First-principles data

When rock-salt LiH is calculated with PBE, the clamped-ion dielectric permittivity ε(∞) is 4.38. Experimentally, LiH (Fm-3m) has an electronic permittivity of 3.6 (low temperature).
When Ba2Cu3O4Cl2 (I4/mmm) is calculated with BEEF-vdW, the vL is 4.10 km/s, the shear-wave speed is 2.18 km/s and the θD is 249 K.
When cubic HgTe (F-43m) is calculated with rev-vdW-DF2, the compression modulus is 37 GPa. Experiment gives it a bulk modulus of 43 GPa (zincblende).
We ran SCAN on MnI2 (P-3m1) and found that its volume is 34.9 Å^3/atom.
When 2-MnP4 (P-1) is calculated with r²SCAN, the net magnetic moment μ is 0.00 Bohr magnetons per atom.
When trirutile-type NiTa2O6 is calculated with LDA, the clamped-ion dielectric permittivity ε(∞) is 8.00.
When zinc-blende AlP (F-43m) is calculated with r²SCANh, the static relative permittivity is 9.2. Measurements on AlP (F-43m) find a static permittivity of 9.8 (compilation).
We ran LDA on fluorite-type LuH2 (Fm-3m) and found that its vL is 4.38 km/s, its shear-wave speed is 2.54 km/s and its θD is 387 K. Measurements on it find a Debye temperature of 361 K.
When spinel FeCr2S4 (Fd-3m) is calculated with revPBE+D3 (remark: D3 may have made this false), the cell length a is 9.894 angstrom. Experiment gives it a = 9.966 Å (daubreeite, spinel type, 298 K, X-ray diffraction).
When CoCO3 (R-3c) is calculated with r²SCANh (remark: in its own antiferromagnetic order), the net magnetic moment μ is 0.00 Bohr magnetons per atom.
We ran HSEsol on LaV2Al20 (Fd-3m) and found that its θD is 573 K. Experiment gives it a Debye temperature of 510 K (calorimetric, approximate value, specific heat).
We ran vdW-DF3-opt2 on half-Heusler YPtSb and found that its volume is 23.7 Å^3/atom. Measurements on it find a volume of 23.05 Å³/atom (diffraction).
We ran AM05 on B2 LaMg (Pm-3m) and found that its cell length a is 3.922 angstrom. When it is measured, a = 3.96 Å (CsCl type, 298 K).
When Ba2SmInSe5 (Cmc21) (geometry optimized at the r²SCAN+rVV10 level) is calculated with r²SCANh (remark: 4f levels left out), the theoretical lowest direct bandgap is 2.06 eV.
When Bi2MnTe4 (R-3m) is calculated with r²SCAN+D4, the aggregate shear modulus is 17.4 GPa, the isotropic modulus of elasticity E is 43.8 GPa, the orientation-averaged Poisson's ratio is 0.256, the elastic stiffness constant C11 is 68.8 GPa, the elastic stiffness constant C12 is 22.7 GPa and the elastic stiffness constant C13 is 17.3 GPa.
We ran BLYP on K3SbS4 (Cmc21) and found that its ΔEf is -0.96 eV/atom.